Calculated properties

tetragonal Na2FeSnS4 (space group I-4) by DFT-HSE06 → computed energy gap 2.4 eV [observed: NaSn0.5Fe0.5S2 (alloy, trigonal, R-3m): band gap = 1.5 eV (powder)]
hexagonal ZrRuGa (space group P-62m) by DFT-PBE → volume 17 Å³ per atom
tetragonal RbCoO2 (space group I-42d) by DFT-r2SCAN → crystallographic density Dx 4.61 g/cm3, formation energy with respect to competing phases 8 meV atom⁻¹, cohesive energy of the solid 4.22 eV atom⁻¹ [observed: RbCoO2 (orthorhombic, Pbca): density = 4.46 g/cm³ (powder, directly measured, not X-ray density)]
hexagonal PbThF6 (space group P-6) by r2SCAN+rVV10 → formation energy per atom -3.8 eV atom⁻¹
Ba2YGaTe5 (space group Cmc21) by r2SCAN+rVV10 → crystallographic density Dx 5.58 g/cm3, formation energy with respect to competing phases 0 meV atom⁻¹, cohesive energy of the solid 4.26 eV atom⁻¹
Rb2KMoF6 (space group Fm-3m) by r2SCAN+U → computed smallest direct gap 4.00 eV
monoclinic CsAuS3 (space group C2/c) by r2SCAN+rVV10 → modulus of elasticity in shear 8 GPa, modulus of elasticity 21 GPa
Ti6Mn7H2 (space group C2) by DFT-r2SCAN → formation energy per atom -0.2 eV atom⁻¹
monoclinic Sr3Zn2As4 (space group C2/m) by r2SCAN+rVV10 → volume 25 Å³ per atom
tetragonal U3Tc2Si5B4 (space group P4/mmm) by the learned potential PET-OMATPES, at its own relaxed structure and not DFT's → volume after relaxation with a machine learning potential 13.94 Å³ per atom, ML-potential energy of formation for structures optimised with the same potential -0.381 eV atom⁻¹, energy relative to competing phases from a machine-learning potential at its own optimized geometries 175 meV atom⁻¹
monoclinic V3S4 (space group C2/m), double counting: fixed, kelvin: 600 by PBEsol+DMFT at 600 K with a fixed double counting, paramagnetic → PM-state E_gap (DMFT) 0.0 eV, largest PM-state long-lived site magnetic moment along one axis calculated with DMFT 2.2 Bohr magnetons, largest DMFT instantaneous local moment m_inst along the spin quantisation axis 2.60 Bohr magnetons
LiMnF4 (space group P2/c) by DFT-r2SCAN → magnetization M 0.0 μB per atom
rhombohedral Lu2I3Cl3 (space group R32) by r2SCAN+rVV10, from the elastic constants → vL (polycrystal) 1.67 km s⁻¹, shear-wave speed in the polycrystal 0.84 km s⁻¹, Debye characteristic temperature from elastic data 76 K
hexagonal Ge (space group P-6m2) by DFT-r2SCAN → volume 23 Å³ per atom [observed: Ge (Fd-3m): volume = 22.63 Å³/atom (diffraction)]
tetragonal CsKLi2Cl4 (space group I-4) by r2SCAN+rVV10 → magnetization M 0.0 μB per atom
rhombohedral BaGeF6 (space group R-3m) by DFT-r2SCAN → volume 14 Å³ per atom [observed: volume = 13.63 Å³/atom (diffraction)]
layered perovskite Na2La2Ti3O10 by DFT-r2SCAN → crystallographic density Dx 4.94 g/cm3, cohesive energy of the solid 6.36 eV atom⁻¹
monoclinic Cs2BaSrI6 (space group P21/m) by DFT-HSE06 → computed energy gap 4.5 eV
rhombohedral LaLuO3 (space group R-3c) by DFT-HSE06 → computed smallest direct gap 5.68 eV, crystallographic density Dx 8.11 g/cm3 [observed: LaLuO3 (perovskite, Pnma): optical gap = 5.6 eV]
orthorhombic VOs2 (space group Pnma) by DFT-r2SCAN → crystallographic density Dx 17.25 g/cm3, formation energy with respect to competing phases 136 meV atom⁻¹, cohesive energy of the solid 7.06 eV atom⁻¹, DOS at the Fermi level 1.00 per eV per atom
orthorhombic RbLiAu2Te2 (space group Cmme) by r2SCAN+rVV10 → magnetization M 0.0 μB per atom
hexagonal BaSi2 (space group P6/mmm) by DFT-r2SCAN → crystallographic density Dx 4.25 g/cm3, cohesive energy of the solid 4.18 eV atom⁻¹, DOS at the Fermi level 0.62 per eV per atom [observed: BaSi2 (orthorhombic BaSi2 type, Pnma): density = 3.68 g/cm³]
rhombohedral Y2Co15Cu2 (space group R-3m), transition: Curie by PBE force theorem, mean field → MFA Curie temperature from force-theorem Jij 1380 K
orthorhombic CuSbOS (space group Pmn21) by DFT-HSE06 → computed energy gap 1.6 eV